Compound	Symmetry	System	Functional	Remark	Result	measured
Rb2AcYTe3S	Pm, monoclinic	-	PET-MAD-S 1.6 (machine-learned potential)	-	polycrystalline transverse sound velocity 1.914 km/s; Debye temperature (elastic) 188.3 K	-
LaCuTe	P-6m2, hexagonal	-	PBEsol	-	heat of formation -0.80 eV atom⁻¹	-
RbKNaRhH6	P3m1, trigonal	-	PBEsol	without LO-TO splitting	highest phonon wavenumber at q = 0 (without LO–TO splitting) 1840 1/cm	-
YSc3Ag4	P4/mmm	-	PBEsol	-	frequency of the lowest Γ-point optical mode (negative values denote imaginary frequencies) 20.77 1/cm	-
Pb2HgSSe2	Imm2, orthorhombic	-	r2SCAN	without LO-TO splitting	highest phonon wavenumber at q = 0 (without LO–TO splitting) 175 1/cm	-
B2 rhodium aluminide	Pm-3m, cubic	-	LDA	without LO-TO splitting	highest phonon wavenumber at q = 0 (without LO–TO splitting) 295 1/cm	-
zinc-blende GaSb	F-43m	+1.2% biaxial strain in the (111) plane	r2SCAN	-	calculated energy gap 0.19 eV	unstrained GaSb (F-43m): band gap 0.67 eV (direct)
lead metastannate	R3m, rhombohedral	-	r2SCAN+rVV10	-	calculated energy gap 2.09 eV	PbSnO3 (Fd-3m): band gap 2.8 eV (powder, UV-vis diffuse reflectance)
YMnRuGe2	F222	-	PET-OMat-S (machine-learned potential)	-	cell volume per atom 17.5 Å^3/atom	-
chalcopyrite copper indium telluride	-	-	HISS	-	calculated energy gap 1.49 eV	band gap 1.06 eV
B2 AuZn	Pm-3m, cubic	-	r2SCAN	-	calculated density 13.96 g/cc; average distance from each atom to its closest neighbor 2.727 Å; unit-cell edge length a 3.149 Å; ⟨dNN⟩ (Zn site, 8-fold coordination) 2.727 Å	a = 3.146 Å (B2 (CsCl type))
AgInTe2	I-42d	+2.25% uniaxial strain along [110], other dimensions held	r2SCAN	-	frequency of the lowest Γ-point optical mode (negative values denote imaginary frequencies) 30.54 1/cm	-
EuAgBi	P63mc	-	PBEsol	doubtful	average DOS within approximately ±0.2 eV of the Fermi level 1.353 states/eV per atom	-
CoAsS4	C2/m	-	r2SCAN	-	calculated direct band gap 0.867 eV	-
GeSbS3	R-3	-	LDA	without LO-TO splitting	highest phonon wavenumber at q = 0 (without LO–TO splitting) 375 1/cm	-
Ge3S2SeTe3	R3, rhombohedral	constrained to the Hf3S2SeTe3 lattice	HSE06	-	average DOS within approximately ±0.2 eV of the Fermi level 0.512 states/eV per atom	-
V2TiSiC4	P3m1, trigonal	constrained to the Ta2TiSiC4 lattice	PBEsol	without LO-TO splitting	highest phonon wavenumber at q = 0 (without LO–TO splitting) 644 1/cm	-
Pd2PtSn	P4/mmm, tetragonal	-	optB88-vdW	-	cell volume per atom 16.5 Å^3/atom	-
Ti3RuCN3	R3m	-	r2SCAN	-	cell volume per atom 9.9 Å^3/atom	-
CaC2N2Se2	C2/c, monoclinic	uniaxial strain ε = +3.6% along [010]	optPBE-vdW	-	strain-induced change in total energy 2.285 meV/atom; uniaxial stress (tension positive) 1.083 GPa	-
CdZn3Se2Te2	Cm, monoclinic	+3.6% equibiaxial strain in (001), other strain components zero	Stillinger-Weber (force field)	-	frequency of the lowest Γ-point optical mode (negative values denote imaginary frequencies) 69.61 1/cm	-
HfTi2Ag3	P4/mmm, tetragonal	-	RPA@r2SCAN	-	heat of formation 0.14 eV atom⁻¹	-
Cu2HgSiSTe2Se	Cm, monoclinic	+1.2% shear, axes [001] and [010]	optB86b-vdW	doubtful: the gap is so narrow that the bands may be crossed or inverted	calculated direct band gap 0.167 eV	-
Gd3HfO	P-4m2	-	HSE12s	-	net spin moment 0.00 μB per atom	-
Mg3PtAl3Si2	P-62m, hexagonal	-	PET-OMat-S (machine-learned potential)	-	cell volume per atom 17.5 Å^3/atom	-
Cd2Hg2S3Se	Pmm2, orthorhombic	-	DD-RSH-CAM	-	calculated direct band gap 1.239 eV	-
chalcopyrite silver gallium sulfide	-	uniaxial strain ε = +1.5% along [001]	PBEsol	doubtful	static dielectric constant κ 10.3	unstrained AgGaS2 (chalcopyrite, I-42d): static permittivity 8.37
CaLaSe2	P4/mmm	-	r2SCAN	-	cell volume per atom 27.5 Å^3/atom	-
In2GaPAs2	I-4m2, tetragonal	-	TASK	-	me* 0.07 m₀	-
CsCdSb	P63/mmc	-	MACE-MPA-0+D3(BJ) (machine-learned potential)	without LO-TO splitting	highest phonon wavenumber at q = 0 (without LO–TO splitting) 160 1/cm	-
Ir2As2TeSe	P2_1, monoclinic	-	PBEsol	-	cell volume per atom 18.6 Å^3/atom	-
Sr3Tl2As4	C2/m, monoclinic	-	PET-OMAD-S (machine-learned potential)	-	cell volume per atom 28.0 Å^3/atom	-